First-principles data

F6 Ge1 In1 Na1 in #216; DFT (PBEsol); lowest optical phonon at the zone centre (negative if imaginary) 50.78 cm⁻¹
Ba3 Ga1 O7 P1 in #186; SevenNet-0 (machine-learned potential); lowest optical phonon at the zone centre (negative if imaginary) -80.39 cm⁻¹
SnSi3C2Ge2 in P3m1; PET-OMat-S (machine-learned potential); lowest optical phonon at the zone centre (negative if imaginary) 61.53 cm⁻¹
Cd4SeTe3 in P3m1, +2% biaxial strain in the (0001) plane; DFT (PBE); lowest optical phonon at the zone centre (negative if imaginary) 22.15 cm⁻¹
α-LiAlO2 in R-3m, -1.5% uniaxial strain along [0001], other dimensions held; RPBE; lowest optical phonon at the zone centre (negative if imaginary) 236.8 cm⁻¹; mean electronic relative permittivity 3.100
NbMo2 in P-3m1, +1.2% biaxial strain in the (0001) plane; PET-OMAD-S (machine-learned potential); lowest optical phonon at the zone centre (negative if imaginary) 181.8 cm⁻¹
rutile TiO2, +2.4% uniaxial strain along [001], other dimensions held; DFT (PBE); lowest optical phonon at the zone centre (negative if imaginary) -170.4 cm⁻¹; mean electronic relative permittivity 8.125; long-wavelength refractive index (mean over directions) 2.850 [observed: unstrained TiO2 (rutile, P42/mnm): electronic permittivity 7, refractive index 2.75 (mean index)]
ordered KO3I0.5Br0.5 in #8; MACE-MPA-0 (machine-learned potential); lowest optical phonon at the zone centre (negative if imaginary) 33.29 cm⁻¹
cubic BaF2, -3% biaxial strain in the (110) plane; DFT (PBE); lowest optical phonon at the zone centre (negative if imaginary) 169.6 cm⁻¹; mean electronic relative permittivity 2.349 [observed: unstrained BaF2 (Fm-3m): electronic permittivity 2.12 (295 K, infrared reflectivity)]
hexagonal close-packed Rh; DFT (r2SCAN); lowest optical phonon at the zone centre (negative if imaginary) 152.5 cm⁻¹
ordered In0.5Al0.5GaAsBi in #6; MACE-MPA-0 (machine-learned potential); lowest optical phonon at the zone centre (negative if imaginary) 33.94 cm⁻¹
Al1 Cu1 O6 Ti2 in #146, +1.2% biaxial strain in the (0001) plane; DFT (PBEsol); lowest optical phonon at the zone centre (negative if imaginary) 78.55 cm⁻¹
Ge1 Ni1 Pd3 Si3 in #6; PET-OMat-S (machine-learned potential); lowest optical phonon at the zone centre (negative if imaginary) 93.32 cm⁻¹
δ-AuSn; PET-OMat-S (machine-learned potential); lowest optical phonon at the zone centre (negative if imaginary) 43.26 cm⁻¹
ordered Ge0.75Si0.25 in #160, -3% biaxial strain in the (10-10) plane, other dimensions held; DFT (PBE); lowest optical phonon at the zone centre (negative if imaginary) 58.44 cm⁻¹
Co2 Fe2 Ni1 Pd1 in #8; PET-OMat-S (machine-learned potential); lowest optical phonon at the zone centre (negative if imaginary) 130.5 cm⁻¹